GLLB-SC gives B₂NP [P-4m2, #115] (+1% uniaxial strain along [001], other dimensions held) a calculated band gap of 0.85 eV. GW (G0W0 from PBE) predicts that CuAu-ordered In₀.₅Ga₀.₅P [P-4m2, #115] has a calculated band gap of 1.62 eV. In experiments on In0.5Ga0.5P (phase not stated), the band gap is 1.8 eV. GW (G0W0 from LDA) predicts that zinc-blende InP [F-43m] (+0.75% biaxial strain in the (001) plane) has a calculated band gap of 1.15 eV. As measured, unstrained InP (F-43m) has a band gap of 1.3 eV (300 K). PBE+SOC predicts that PtRh [I41/amd] has a calculated band gap of 0.00 eV. DFT-LDA predicts that NaYSe₂ [R-3m, #166] has a calculated band gap of 1.68 eV. r2SCAN meta-GGA predicts that α-Zr₂N₂S (+3% biaxial strain in the (0001) plane, other dimensions held) has a calculated band gap of 0.92 eV. As measured, Zr2N2S (P63/mmc) has an optical gap of 2.9 eV (film, nanostructure, 99 nm, ellipsometry). RPBE+D3 gives Ga₂AlAs₃ [I-4m2, #119] a calculated band gap of 1.04 eV. DFT (PBE) predicts that titanium dihydride [P4₂/mnm, #136] has a calculated band gap of 0.00 eV. In the lab, TiH2 (phase not stated) shows a band gap of 0 eV (a metal, no gap). HSE06@PBE gives LiI [Fm-3m] (-0.75% biaxial strain in the (001) plane) a calculated band gap of 5.25 eV. In experiments on unstrained LiI (Fm-3m), the band gap is 6.4 eV. GW (G0W0 from PBE) gives β-cristobalite SiO2 [I-42d] a calculated band gap of 9.03 eV. Experiment gives SiO2 (phase not stated) a band gap of 9.0 eV (300 K). PW91 predicts that antifluorite sodium selenide has a calculated band gap of 2.06 eV. PBE0 predicts that AlBNAs [R3m] (+2.4% biaxial strain in the (10-10) plane, other dimensions held) has a calculated band gap of 1.62 eV. PBE0@PBE gives rocksalt barium telluride (-0.75% uniaxial strain along [001]) a calculated band gap of 2.82 eV. HSE06 hybrid DFT gives pyrite FeS2 [Pa-3] (at 10 GPa) a calculated band gap of 1.77 eV. DFT (PBEsol) predicts that strontium disilicide [P6/mmm, #191] (on the lattice of SrGa2) has a calculated band gap of 0.00 eV. As measured, unstrained SrSi2 (SrSi2 type, P4332) has a band gap of 0.04 eV (thermal gap from carrier density at 180-300 K, Hall carrier density). r2SCAN meta-GGA gives antifluorite disodium oxide a calculated band gap of 2.58 eV. optB88-vdW gives half-Heusler ScPdSb a calculated band gap of 0.30 eV. In the lab, ScPdSb (F-43m) shows a band gap of 0.23 eV. r2SCAN meta-GGA predicts that hcp zinc [P6₃/mmc, #194] (at 5 GPa) has a calculated band gap of 0.00 eV. Measurements on Zn (P63/mmc) at ambient pressure find a band gap of 0 eV (a metal, no gap). GW (G0W0 from PBE) predicts that YAuO2 [P63/mmc] has a calculated band gap of 3.70 eV. PBE+SOC predicts that α-magnesium antimonide has a calculated band gap of 0.00 eV. In experiments on it, the band gap is 0.82 eV (α, 298 K). r²SCAN+rVV10 predicts that TiMoN₂ [Imm2, #44] (-2.4% biaxial strain in the (001) plane, other dimensions held) (remark: doubtful: the gap is so narrow that the bands may be crossed or inverted) has a calculated band gap of 0.12 eV. mBJ predicts that antiperovskite potassium auride oxide (-1.5% biaxial strain in the (001) plane, other dimensions held) has a calculated band gap of 1.69 eV. PBE0@PBE predicts that zinc-blende GaP [F-43m] (+2.4% biaxial strain in the (001) plane) has a calculated band gap of 2.49 eV. In the lab, unstrained GaP (zincblende, F-43m) shows a band gap of 2.27 eV (300 K, indirect). GLLB-SC predicts that magnesia has a calculated band gap of 8.28 eV. In the lab, MgO (Fm-3m) shows a band gap of 7.5 eV (cubic).